DFT results

Crystal  Symmetry  Case  Theory  Remark  Result  experimental value
HfN  P-62m, hexagonal  -  WC  -  volume 12.6 A^3/atom  HfN (Fm-3m): volume = 11.53 Å³/atom (diffraction)
matlockite-type BaFCl  -  shear strain of +3.6% between the [001] and [110] directions  vdW-DF-cx  doubtful: differences from other cells or methods may come from unequal k-meshes, smearings or other settings  lowest Γ-point phonon frequency excluding acoustic modes (imaginary reported as negative) 82.08 cm⁻¹  -